crystal, symmetry, system, functional, calculated band gap [eV], lab value
AlBN2, Pm, +2.4% biaxial strain in the (001) plane, GW (G0W0 from PBE), 3.16, -
As2STe2, R3m, on the lattice of Sb2STe2, GLLB-SC, 0.83, -
Al4SSe2Te, No. 156, constrained to the Ga4TeSe2S lattice, r²SCAN+rVV10, 1.19, -
Cu3S2Se, No. 187, +1.2% strain applied along the [0001] axis, rev-vdW-DF2, 0.00, -
Ag4NbSc2Ta, No. 25, -, PBE, 0.00, -
Al2In2N5Sc, No. 160, -, rVV10, 0.94, -
NbO8TiW2, No. 65, -, r2SCAN, 0.00, -
ilmenite-type MgGeO3, R-3, -, PBE0@PBE, 6.49, "MgGeO3 (Pbca): optical gap 5.68 eV (polycrystal, 295 K, diffuse reflectance)"